First-principles data

| Crystal | Symmetry | Case | Method | Remark | Result | experiment |
|---|---|---|---|---|---|---|
| TiMoPtNi | Pmmm | on the lattice of VMoPtNi | LDA | - | magnetic moment 0.0 μB per atom | - |
| SnSi4Ge2C | Cm | -1.5% biaxial strain in the (001) plane | GFN1-xTB (tight binding) | - | average volume per atom 20 Å³/atom | - |
| BaSrZn2 | P4/mmm | - | PBEsol | - | electrical resistivity at 300 K 27 micro-ohm cm | - |
| La3LuO6 | P3m1 | at 15 GPa | HSE06 | - | ΔV/V0 -9.507 % | - |
| Cs2HgSnTe4 | I-42m | - | PET-OMAD-S (machine-learned potential) | - | incompressibility 15 GPa | - |
| Hf5Pt3 | P-4m2 | - | PET-MAD-S 1.6 (machine-learned potential) | - | average volume per atom 19 Å³/atom | - |
| Zr3Ag3Cu2 | P-62m | - | PET-OMAD-S (machine-learned potential) | - | E_form -0.1 eV per atom | - |
| YHfIrZn | F-43m | - | MACE-MPA-0 (machine-learned potential) | - | incompressibility 118 GPa | - |
| Sc6Au4AlIn | I4/mmm | - | r2SCAN+rVV10 | - | average volume per atom 20 Å³/atom | - |
| SrMgTiPt2 | I-4m2 | - | MACE-MPA-0 (machine-learned potential) | - | incompressibility 72 GPa | - |
| wurtzite boron phosphide | - | biaxially strained by +2.25% in the (11-20) plane | HSE06 | - | average volume per atom 12 Å³/atom | unstrained BP (F-43m): volume 11.68 Å³/atom (diffraction) |
| sodium antimonite | C2/c | - | r²SCAN | without LO-TO splitting | highest-frequency Γ mode without LO–TO splitting 606 cm⁻¹ | - |
| MoAu6Zn | P4/mmm | - | MACE-MPA-0 (machine-learned potential) | - | elastic modulus C44 33.00 GPa; Poisson's ratio νH in the Hill approximation 0.413; polycrystalline longitudinal elastic wave velocity vl 3.186 km/s; transverse wave speed cT in a polycrystalline solid 1.224 km/s; θD^el 159.4 K | - |
| Heusler Co2FeIn | Fm-3m | - | SCAN | doubtful: it includes the strain energy of another functional's geometry | E_form 0.0 eV per atom | - |
| Mg2CaBN3 | P6_3/mmc | - | SevenNet-0 (machine-learned potential) | - | incompressibility 82 GPa | - |
| CuPdP | F-43m | - | HSE06 | - | average volume per atom 15 Å³/atom | - |
| stannite-type copper zinc germanium sulfide | - | under uniaxial strain of +1.6% in the [001] direction | r²SCAN | - | calculated band gap Eg 0.8 eV | unstrained Cu2ZnGeS4 (stannite, I-42m): band gap 2.25 eV (300 K, direct) |
| PdGa2 | Fm-3m | - | RPA@r2SCAN | - | E_form -0.4 eV per atom | - |
| PdCuZn2 | P4/mmm | - | PET-OMAD-S (machine-learned potential) | doubtful: it relaxed to a cell whose proportions differ from the given one's by over 8% | incompressibility 136 GPa | - |
| ZrInSe | P4/nmm | - | HSE06 | - | calculated band gap Eg 0.0 eV | - |
| BaSrPtSi | R3m | - | PBEsol | - | electrical resistivity at 300 K 87 micro-ohm cm | - |
| TiSnSe4 | P-3m1 | - | HSE06+D3(BJ) | without LO-TO splitting | highest-frequency Γ mode without LO–TO splitting 307 cm⁻¹ | - |
| TaAu5 | C2/m | - | r2SCAN+rVV10 | - | electronic DOS in a window of about ±0.2 eV centered on the Fermi energy 0.364 states/eV per atom | - |
| Zn2Pb2Bi3As | C2 | - | HSEsol+SOC | - | electronic DOS in a window of about ±0.2 eV centered on the Fermi energy 0.134 states/eV per atom | - |